First-principles data

| crystal | symmetry | system | method | remark | result | expt. |
|---|---|---|---|---|---|---|
| orthorhombic strontium orthostannate | Cmce | titanium incorporated on the tin sublattice, 1 out of 4 | HISS | - | calculated largest energy gap near the Fermi level 5.977 eV; calculated highest occupied to lowest unoccupied eigenvalue gap 5.977 eV | undoped Sr2SnO4 (Cmce): optical gap 4.6 eV (roughly, at an unstated temperature, by optical absorption) |
| (101)-oriented tetragonal Al2TeSe4 surface | I4/m | film thickness 9.7 Å | HSEsol | doubtful: it includes the strain energy of another functional's geometry | specific surface energy 0.30 J/m^2 | - |
| monoclinic ferric titanate | C2/c | - | DD-r2SCANH | - | calculated largest energy gap near the Fermi level 2.495 eV; calculated highest occupied to lowest unoccupied eigenvalue gap 2.495 eV; max. atomic spin moment ms 3.947 μ_B | Fe2TiO5 (pseudobrookite, Cmcm): band gap 2.3 eV (single crystal, approximate value) |
| (100)-oriented monoclinic Ta3Mo8 surface | C2/m | film thickness 11.3 Å | PBEsol | - | specific surface energy 3.76 J/m^2 | - |
| tetragonal aluminium niobate | I4_1md | - | HSE06 | - | unit-cell edge length a 6.457 Å; c-axis length 5.894 Å; crystal density 4.970 g cm⁻³; mean nearest-neighbour (NN) spacing 1.888 Å; shortest interatomic distance 1.874 Å | - |
| Sc2Bi2Sb2Te9 | - | neutral tellurium vacancy defect (site 3 of 9) in a sheet, supercell size: 30 atoms | HSEsol | doubtful | calculated largest energy gap near the Fermi level 0.386 eV; calculated highest occupied to lowest unoccupied eigenvalue gap 0.386 eV | - |
| (11-20)-oriented trigonal SrSnTeO6 surface | P312 | film thickness 10.7 Å | HSE06 | - | specific surface energy 1.26 J/m^2 | - |
| Sr5Pd2In | Fmmm | Ca substituting for Sr (3-fold site), 1 in 20 | HSE06 | - | density of electronic states g(E) within roughly 0.4 eV on either side of the Fermi level 0.431 states/eV per atom | - |
| monoclinic MgZn7S4Se4 | Cm | - | r2SCAN | - | unit-cell edge length a 14.54 Å; cell parameter along the b axis 3.933 Å; c-axis length 13.61 Å | - |
| (11-20)-oriented trigonal LiZrSe2 surface | P-3m1 | film thickness 11.0 Å | HSE06 | - | density of electronic states g(E) within roughly 0.2 eV on either side of the Fermi level 0.254 states/eV per atom | - |
| trigonal BaSrGa4O8 | P-31m | neutral oxygen vacancy defect (2-fold site), supercell size: 42 atoms | HSE06 | - | calculated largest energy gap near the Fermi level 3.750 eV; calculated highest occupied to lowest unoccupied eigenvalue gap 3.750 eV | - |
| SnMoS3Se | C2/m | sheet, 2 layers | r2SCAN | - | density of electronic states g(E) within roughly 0.2 eV on either side of the Fermi level 0.329 states/eV per atom | - |